We ran r²SCANh on substitutional Bi on the As site (Bi_{As}) in monoclinic ordered MgSiP1.5As0.5 (C2, monoclinic) (1 of 8 replaced) and found that its calculated largest gap near EF is 1.857 eV and its calculated energy gap between occupied and unoccupied states is 1.857 eV.
When SrTa2O6 (Pnma) is calculated with mBJ, the calculated largest gap near EF is 4.588 eV and the calculated energy gap between occupied and unoccupied states is 4.588 eV. In the lab, SrTa2O6 (Pnma) shows a band gap of 4.4 eV (orthorhombic).
When monoclinic gallium sesquiselenide is calculated with mBJ, the calculated largest gap near EF is 2.094 eV and the calculated energy gap between occupied and unoccupied states is 2.094 eV. In the lab, it shows a band gap of 1.98 eV (β, 300 K, electrical).
When a neutral Al monovacancy (V_{Al}) (5-fold site) in hexagonal aluminum(III) oxide (P63/mmc, hexagonal) (40-site supercell) is calculated with DD-PBE0, the calculated largest gap near EF is 4.155 eV, the calculated energy gap between occupied and unoccupied states is 0.000 eV, the total spin magnetic moment of the cell is 3 μ_B and the largest on-site spin moment is 0.581 μ_B. As measured, undoped Al2O3 (R-3c) has a band gap of 9.6 eV (XPS valence edge plus core-level electron energy loss onset).
We ran HSE06 on substitutional N on the O site (N_{O}) (2-fold site) in orthorhombic SbTaO4 (Pnna, orthorhombic) (with 6.25% nitrogen) and found that its calculated largest gap near EF is 1.706 eV, its calculated energy gap between occupied and unoccupied states is 1.706 eV, its total spin magnetic moment of the cell is 1 μ_B and its largest on-site spin moment is 0.722 μ_B. In the lab, undoped SbTaO4 (phase not stated) shows a band gap of 3.7 eV (powder).
We ran PBEsol on a neutral Se vacancy (next to 1 Al and 2 In) in AgIn4AlSe8 (P-42m) (28-atom cell) and found that its calculated largest gap near EF is 0.536 eV and its calculated energy gap between occupied and unoccupied states is 0.536 eV.
We ran HSE06 on orthorhombic Ga6InAs7 (Imm2, orthorhombic) and found that its calculated largest gap near EF is 1.113 eV and its calculated energy gap between occupied and unoccupied states is 1.113 eV.
We ran TASK on substitutional Mo on the Nb site (Mo_{Nb}) in orthorhombic NbAg3S2Se2 (Cmm2, orthorhombic) (1 of 4 replaced) and found that its calculated largest gap near EF is 0.780 eV and its calculated energy gap between occupied and unoccupied states is 0.195 eV.
We ran HSE06 on substitutional Cr on the Hf site (Cr_{Hf}) in CdI2-type hafnium(IV) sulfide (1 of 9 replaced) (remark: doubtful: the moment doesn't fit the electron count, so bands are partly filled on this k-mesh) and found that its calculated largest gap near EF is 1.594 eV, its calculated energy gap between occupied and unoccupied states is 0.000 eV, its total spin magnetic moment of the cell is 2.25 μ_B and its largest on-site spin moment is 3.033 μ_B. Experiment gives undoped HfS2 (1T layered, P-3m1) a band gap of 2.0 eV.
We ran DD-RSH-CAM on alpha-Ga4GeO8 and found that its calculated largest gap near EF is 6.065 eV and its calculated energy gap between occupied and unoccupied states is 6.065 eV.
We ran r²SCANh on substitutional Re on the Mg site (Re_{Mg}) in magnesium metasilicate ilmenite (1 of 14 replaced) and found that its calculated largest gap near EF is 3.549 eV, its calculated energy gap between occupied and unoccupied states is 1.888 eV and its total spin magnetic moment of the cell is 1 μ_B. Measurements on undoped MgSiO3 (enstatite, Pbca) find a band gap of 8.8 eV (300 K, normal-incidence specular reflectance).
We ran LDA on a neutral N monovacancy (V_{N}) in triclinic ordered Cd0.5Hg0.5C2N2S2 (P1, triclinic) (28-site supercell) and found that its calculated largest gap near EF is 1.316 eV and its calculated energy gap between occupied and unoccupied states is 0.265 eV. As measured, undoped Cd0.5Hg0.5C2N2S2 (I-4) has a band gap of 3.27 eV.